First-principles data

When Heusler FeCo2In in Fm-3m is calculated with r2SCAN+rVV10, the total magnetic moment per atom is 1.4 Bohr magnetons per atom.

When PbSnNi2O6 in R3, rhombohedral is calculated with HISS, the total magnetic moment per atom is 0.4 Bohr magnetons per atom.

We ran HSE06 on MnCr2Te4 in P-1 and found that its total magnetic moment per atom is 0.0 Bohr magnetons per atom.

When SnCo2Mn (Fm-3m) is measured, the saturation moment per atom is 1.27 μB. When Heusler SnCo2Mn is calculated with PBEsol+SOC, the total magnetic moment per atom is 1.3 Bohr magnetons per atom.

When Y3Fe2In in P4/mmm is calculated with HSE06 (remark: doubtful: it relaxed to a cell whose proportions differ from the given one's by over 8%), the total magnetic moment per atom is 0.9 Bohr magnetons per atom.

We ran LDA on PdIrBaO6 in P312, trigonal ((0001) biaxial strain, ε = -2.4%) and found that its total magnetic moment per atom is 0.3 Bohr magnetons per atom.

We ran HSE06 on spinel MgV2O4 in Fd-3m (+3% biaxial strain in the (001) plane) (remark: not the ground state) and found that its total magnetic moment per atom is 0.6 Bohr magnetons per atom.

As measured, InCoMn2 (F-43m) has a saturation moment per atom of 0.475 μB (polycrystal, 5 K, SQUID). When InCoMn2 in P4mm, tetragonal is calculated with r2SCAN (remark: doubtful: a reported test of magnetic order or of stability may not show what is said of it), the total magnetic moment per atom is 2.2 Bohr magnetons per atom.

We ran LDA on AgPtMn in I4mm, tetragonal and found that its total magnetic moment per atom is 1.3 Bohr magnetons per atom.

Experiment gives unstrained PtFe3 (Cu3Au type, Pm-3m) a saturation moment per atom of 2.24 μB (0 K, ordered state). When L12-ordered PtFe3 ((111) plane strained biaxially by +3%, remaining dimensions unchanged) is calculated with PBEsol, the total magnetic moment per atom is 2.1 Bohr magnetons per atom.

We ran HSEsol on NiPtBr6 in R-3 (remark: not the ground state) and found that its total magnetic moment per atom is 0.2 Bohr magnetons per atom.

Measurements on SnCo2Sc (Fm-3m) find a saturation moment per atom of 0.255 μB (at 4.2 or 5 K). When SnCo2Sc in Fm-3m, cubic is calculated with LDA (VWN), the total magnetic moment per atom is 0.3 Bohr magnetons per atom.

When CuAgF6 in P312, trigonal ([11-20], [1-100] shear strain component = +1.2%) is calculated with WC, the total magnetic moment per atom is 0.0 Bohr magnetons per atom.

When Ni3FePdCr in R3m, rhombohedral is calculated with AM05 (remark: not the ground state), the total magnetic moment per atom is 1.3 Bohr magnetons per atom.

When alpha-MnSe in Fm-3m, cubic is calculated with MGGAC (remark: not the ground state), the total magnetic moment per atom is 2.5 Bohr magnetons per atom.

When CrW2Si2C5 in P3m1, trigonal (using the W2HfSi2C5 cell parameters) is calculated with BLYP, the total magnetic moment per atom is 0.0 Bohr magnetons per atom.